Ta2NiS5 in Cmcm / r2SCAN+D3 / lattice constant a 3.413 Å / lattice constant b 12.148 Å / lattice constant c 15.099 Å [experiment: a = 3.415, b = 12.146, c = 15.097 Å (orthorhombic, earlier experimental structure determination, on the paper's own axes)]
monoclinic TlGaSe2 in C2/c / BEEF-vdW / lattice constant a 11.101 Å / lattice constant b 11.076 Å / lattice constant c 16.274 Å / cell angle β 99.89 degrees [experiment: a = 10.772, b = 10.771, c = 15.636 Å (monoclinic layered, literature crystal structure, on the paper's own axes)]